Simulation summary

- Lu₂Si₂O₇ in P2₁/m, #11, N on the O site (site 5 of 5), 1 out of 28: hybrid DFT (HSE06) length of lattice vector a 5.039 Å, unit cell dimension b 7.955 Å, unit cell dimension c 7.302 Å, ⟨d_NN⟩ at the dopant site 1.699 Å, relative change in volume per atom 0.744 %
- HfRhCoIn in I-4m2, #119: DFT (PBEsol) length of lattice vector a 4.460 Å, unit cell dimension c 6.294 Å
- CuZrP₂ in P4/nmm, #129: DFT (r2SCAN) length of lattice vector a 3.593 Å, unit cell dimension c 9.340 Å
- Ba2Pd4InSn3 in C222: DFT (PBEsol) (remark: doubtful: the k-mesh, or the interpolation on it, may be too coarse) length of lattice vector a 6.663 Å, unit cell dimension b 6.680 Å
- SnPtS₃Te in P3m1, #156: r2SCAN+rVV10 length of lattice vector a 3.687 Å, unit cell dimension c 11.71 Å
- V₂S₃ in R-3c, #167: DFT (r2SCAN) length of lattice vector a 5.686 Å, unit cell dimension c 16.66 Å, mass per unit volume 4.229 g/cm3, nearest-neighbor distance averaged over all atoms 2.332 Å, separation of the closest pair of atoms 2.332 Å [experiment: V2S3 (phase not stated): density 4.72 g/cm³ (294 K)]
- BaH₂O₇Br₂ in C2/c, #15: hybrid DFT (HSE06) length of lattice vector a 13.01 Å, unit cell dimension b 8.091 Å, unit cell dimension c 9.052 Å, β angle of the conventional unit cell 131.7 degrees
- Zr₂NbRh in P4/mmm, #123, Ir on the Rh site, 1 out of 8: DFT (r2SCAN) length of lattice vector a 3.311 Å, unit cell dimension c 6.902 Å, mean dopant-site bond length (CN = 8) 2.853 Å, relative change in volume per atom 0.046 %
- beta-Y₂Si₂O₇, Ru on the Si site, 16.7% Ru-doped: hybrid DFT (HSE06) length of lattice vector a 6.821 Å, unit cell dimension b 9.058 Å, unit cell dimension c 4.826 Å, mean dopant-site bond length (CN = 4) 1.867 Å, relative change in volume per atom 2.060 %
- laurionite-type HPbOI: hybrid DFT (HSE06) length of lattice vector a 7.922 Å, unit cell dimension b 4.239 Å, unit cell dimension c 10.66 Å, mass per unit volume 6.517 g/cm3, nearest-neighbor distance averaged over all atoms 1.836 Å, separation of the closest pair of atoms 0.965 Å [experiment: a = 7.824, b = 4.211, c = 10.472 Å (diffraction, on the paper's own axes), density 6.827 g/cm³ (iodolaurionite, single crystal, 288 K, specific gravity)]
- cinnabar HgTe, Mn on the Hg site, 1 out of 12: hybrid DFT (HSE06) length of lattice vector a 4.619 Å, unit cell dimension c 10.40 Å, mean dopant-site bond length (CN = 2) 2.761 Å, relative change in volume per atom -2.027 %
- Li3PrSb2 in P-3m1: DFT (PBEsol) length of lattice vector a 4.546 Å, unit cell dimension c 7.238 Å
- L12 Fe₃Ga, Ti on the Ga site, 25% Ti-doped: DFT (PBEsol) (remark: doubtful) length of lattice vector a 3.604 Å, mean dopant-site bond length (CN = 12) 2.570 Å, relative change in volume per atom 0.481 %
- Ti₄MoC₅ in R-3m, #166, Sc on the Ti site (site 1 of 2), 1 out of 16: DFT (r2SCAN) length of lattice vector a 3.066 Å, unit cell dimension c 37.79 Å, mean dopant-site bond length (CN = 6) 2.232 Å, relative change in volume per atom 1.017 %
- NbRhCo2 in P4/mmm, Fe substituting for Rh, 1 in 8: DFT (r2SCAN) length of lattice vector a 3.716 Å, unit cell dimension c 3.730 Å, mean dopant-site bond length (CN = 12) 2.610 Å, relative change in volume per atom 1.612 %
- kesterite Cu₂ZnGeTe₄, Hf on the Zn site, 1 out of 4: DFT (r2SCAN) length of lattice vector a 6.065 Å, unit cell dimension c 12.13 Å, mean dopant-site bond length (CN = 4) 2.741 Å, relative change in volume per atom 2.557 %
- In2SiS2Se in P-1: r2SCAN+rVV10 length of lattice vector a 6.388 Å, unit cell dimension b 6.668 Å, unit cell dimension c 8.233 Å, mass per unit volume 4.297 g/cm3, nearest-neighbor distance averaged over all atoms 2.387 Å, mean interlayer d-spacing 5.899 Å
- Rb₂LiFeF₆ in Fm-3m, #225: DFT (r2SCAN) length of lattice vector a 8.176 Å [experiment: a = 8.244 Å (elpasolite, metastable high-pressure phase, diffraction)]
- 2H-BaNiO₃, Mg on the Ni site, 1 out of 6: DFT (r2SCAN) length of lattice vector a 5.647 Å, unit cell dimension c 4.847 Å, mean dopant-site bond length (CN = 6) 2.047 Å, relative change in volume per atom 1.321 %
- SrGa₂Se₂Te₂ in Cccm, #66: DFT (PBEsol) length of lattice vector a 6.500 Å, unit cell dimension b 11.20 Å, unit cell dimension c 11.26 Å
- HfIrCu₄ in F-43m, #216, Ta on the Hf site, 1 out of 4: DFT (r2SCAN) length of lattice vector a 6.770 Å, mean dopant-site bond length (CN = 16) 2.816 Å, relative change in volume per atom -0.980 %
- TaRuNiCu in Pmmm, #47, Fe on the Cu site, 1 out of 8: DFT (PBEsol) length of lattice vector a 3.559 Å, unit cell dimension b 3.751 Å, unit cell dimension c 3.890 Å, mean dopant-site bond length (CN = 12) 2.626 Å, relative change in volume per atom -0.301 %
- CsRb₂YI₆ in R3, #146: DFT (r2SCAN) length of lattice vector a 9.029 Å, unit cell dimension c 23.07 Å
- ordered AgAlS₁.₅Te₀.₅ in C2, #5, Se on the S site (site 2 of 2), 5.56% Se-doped: hybrid DFT (HSE06) length of lattice vector a 12.10 Å, unit cell dimension b 5.841 Å, unit cell dimension c 6.036 Å, mean dopant-site bond length (CN = 4) 2.553 Å, relative change in volume per atom 0.703 %